{"compound": "CdGeBr4", "space_group": "C2/m", "system": "isolated sheet, 2 layers thick", "method": "hybrid DFT (HSE06)", "electron affinity (EA) [eV]": 3.49}
{"compound": "HfSn2SiO8", "space_group": "I-4m2", "system": "Ge substituting for Si, 1 in 4", "method": "WC", "remark": "doubtful: it includes the strain energy of another functional's geometry", "substitution energy E_sub [eV]": 3.35}
{"compound": "GaAlAsSb(110) surface", "space_group": "Pmc2_1", "system": "14.4-Å-thick slab", "method": "WC", "electron affinity (EA) [eV]": 3.88}
{"compound": "intermetallic MgLa3Al2(110) surface", "space_group": "P4/mmm", "system": "10.6-Å-thick slab", "method": "rev-vdW-DF2", "remark": "doubtful: it includes the strain energy of another functional's geometry", "γ_surf [J m⁻²]": 1.00}
{"compound": "Cr2FeGaN (chromium iron gallium nitride)", "space_group": "P4/mmm", "method": "HLE17", "average DOS within approximately ±0.4 eV of the Fermi level [states/eV per atom]": 0.715, "spin polarisation near the Fermi level [%]": -18.28, "maximum local spin moment [μB]": 3.565}
{"compound": "intermetallic La2Pd6Al(10-10) surface", "space_group": "P-3m1", "system": "5.0-Å-thick slab", "method": "HSE12s", "average DOS within approximately ±0.2 eV of the Fermi level [states/eV per atom]": 0.393}
{"compound": "beta-Gd2Mo3O12", "space_group": "P-42_1m", "system": "Ta-for-Mo substitution (TaMo) (site 1 of 2), 1-in-6 replacement", "method": "DFT (r2SCAN)", "net μ_spin per cell [μB]": 29, "maximum local spin moment [μB]": 6.748}
{"compound": "PtGaGe (platinum gallium germanide)", "space_group": "F-43m", "system": "(110) face, 6.3-Å-thick slab", "method": "DFT (r2SCAN)", "remark": "doubtful", "average DOS within approximately ±0.2 eV of the Fermi level [states/eV per atom]": 0.327}
{"compound": "intermetallic Sc2Pd5Al", "space_group": "Pbam", "system": "neutral Pd vacancy (VPd) (next to 2 Al, 6 Pd and 4 Sc), pure-element reservoirs, 32-atom supercell", "method": "PET-MAD-S 1.6 (machine-learned potential)", "energy of formation [eV]": 1.92}
{"compound": "NiAs-type AlP", "space_group": "P6_3/mmc", "system": "Pt-for-Al substitution (PtAl), 1-in-18 replacement", "method": "DFT (r2SCAN)", "unit-cell edge length a [angstrom]": 3.590, "unit-cell parameter c [angstrom]": 5.710, "⟨d⟩ from the doped site to its 6 NNs [angstrom]": 2.488, "relative change in mean atomic volume [%]": -0.004}
{"compound": "CdZn3S3Se", "space_group": "Amm2", "system": "neutral Zn antisite on the Cd site (ZnCd), pure-element reservoirs, 32-atom supercell", "method": "DFT (r2SCAN)", "energy of formation [eV]": -0.56}
{"compound": "Nb5Pd4As4 (niobium palladium arsenide)", "space_group": "I4/m", "method": "DFT-PBEsol", "atomic volume [A^3/atom]": 15.8, "experimental value": "volume = 15.89 Å³/atom (diffraction)"}
{"compound": "scheelite LuVO4", "system": "Pt-for-vanadium substitution (Pt_{V}), 1-in-4 replacement", "method": "WC", "net μ_spin per cell [μB]": 1, "maximum local spin moment [μB]": 0.354}
{"compound": "ZrTe3 (zirconium telluride)", "space_group": "P2_1/m", "system": "isolated sheet, layer count 1", "method": "r2SCAN+SOC", "remark": "doubtful", "work function Φ [eV]": 4.92}
{"compound": "intermetallic Sc4ZrNi5", "space_group": "P4/mmm", "method": "DFT-PBEsol", "lowest zone-center optical phonon frequency (negative if imaginary) [1/cm]": 56.64}
{"compound": "Sc2Ir6B (scandium iridium boride)", "space_group": "Fm-3m", "system": "(111) face, 18.4-Å-thick slab", "method": "DFT (r2SCAN)", "average DOS within approximately ±0.2 eV of the Fermi level [states/eV per atom]": 0.630}
{"compound": "B2 CoSi", "system": "Re-for-Co substitution (ReCo), 1-in-16 replacement", "method": "OFR2", "average DOS within approximately ±0.4 eV of the Fermi level [states/eV per atom]": 0.557, "spin polarisation near the Fermi level [%]": -43.72, "net μ_spin per cell [μB]": 10.8, "maximum local spin moment [μB]": 0.833}
{"compound": "K4I3Cl", "space_group": "Pm-3m", "method": "DFT-PBEsol", "CBM effective mass [m_0]": 0.35}
{"compound": "La2SnSe5 (lanthanum tin selenide)", "system": "thin (100)-oriented layer, thickness ≈ 12 Å, indices referred to the ordered cell", "method": "TM", "average DOS within approximately ±0.2 eV of the Fermi level [states/eV per atom]": 0.120}
{"compound": "YPd2Si", "space_group": "P63/mmc", "system": "neutral Si vacancy, 32-atom cell", "method": "hybrid DFT (HSE06)", "average DOS within approximately ±0.4 eV of the Fermi level [states/eV per atom]": 0.428}
{"compound": "Ge2Si5C", "space_group": "I-4", "method": "DFT (r2SCAN)", "elastic stiffness coefficient c44 [GPa]": 100.4, "Voigt-Reuss-Hill Poisson ratio ν_VRH": 0.201, "Vickers hardness HV from an empirical formula [GPa]": 12.40, "longitudinal wave speed cL in a polycrystal [km/s]": 7.910, "transverse elastic wave velocity in the polycrystal [km/s]": 4.837, "θD from the mean sound velocity [K]": 611.3}
{"compound": "AlSb", "space_group": "P42/mnm", "system": "(100) surface, 7.5 Å film", "method": "DFT-PBEsol", "electron affinity (EA) [eV]": 4.57, "experimental value": "AlSb (zincblende, F-43m): electron affinity = 3.65 eV"}
{"compound": "intermetallic Y3Rh2In(110) surface", "space_group": "P4/mmm", "system": "7.2-Å-thick slab", "method": "DFT (r2SCAN)", "calculated band gap Eg [eV]": 0.00}
{"compound": "TiTaMo2", "space_group": "P4mm", "method": "DFT-PBEsol", "formation energy [eV atom⁻¹]": -0.09}
{"compound": "intermetallic Mg5Cu", "system": "thin (10-10)-oriented layer, ~9 Å thick ({11-20} of the parent hexagonal lattice), outermost Mg replaced by In", "method": "TM", "average DOS within approximately ±0.2 eV of the Fermi level [states/eV per atom]": 0.430}
{"compound": "intermetallic SrPdAuGa2", "space_group": "Cmme", "system": "Cd-for-Pd substitution (CdPd), 1-in-6 replacement", "method": "DFT-PBEsol", "unit-cell edge length a [angstrom]": 6.214, "lattice constant b [angstrom]": 6.185, "unit-cell parameter c [angstrom]": 10.64, "⟨d⟩ from the doped site to its 4 NNs [angstrom]": 2.655, "relative change in mean atomic volume [%]": 1.221}
{"compound": "NiSi", "system": "(001) film, about 8 Å thick, with Pt for the outermost Ni", "method": "DFT-PBEsol", "average nearest-neighbor distance [angstrom]": 2.287, "separation of the outermost nuclei along the surface normal [angstrom]": 7.530, "nearest-neighbour distance from a substitution site to the rest of the slab [angstrom]": 2.387}
{"compound": "intermetallic Ti2Ru", "space_group": "P4/mmm", "system": "neutral Ti vacancy (VTi) (14-fold site), 24-site supercell", "method": "DFT-PBEsol", "average DOS within approximately ±0.4 eV of the Fermi level [states/eV per atom]": 0.870}
{"compound": "V6WGe", "space_group": "Pm-3", "system": "neutral W vacancy, 32-atom cell, from the pure elements", "method": "r2SCAN+SOC", "remark": "doubtful: it includes the strain energy of another functional's geometry", "energy of formation [eV]": 2.86}
{"compound": "ZrSiO4", "space_group": "I41/amd", "system": "Cd substituting for Si, 1 in 6", "method": "DFT-PBEsol", "net μ_spin per cell [μB]": 1.999, "maximum local spin moment [μB]": 0.386}
{"compound": "Y2Zn5Si", "space_group": "P21/m", "system": "neutral Zn vacancy (5-fold site), 32-atom cell", "method": "DFT (r2SCAN)", "average DOS within approximately ±0.4 eV of the Fermi level [states/eV per atom]": 0.367}
{"compound": "Ba2ZnSn", "space_group": "Fm-3m", "method": "r2SCAN50", "remark": "doubtful", "calculated largest spacing between adjacent energy levels near the Fermi level [eV]": 1.668, "calculated highest occupied to lowest unoccupied eigenvalue gap [eV]": 1.668}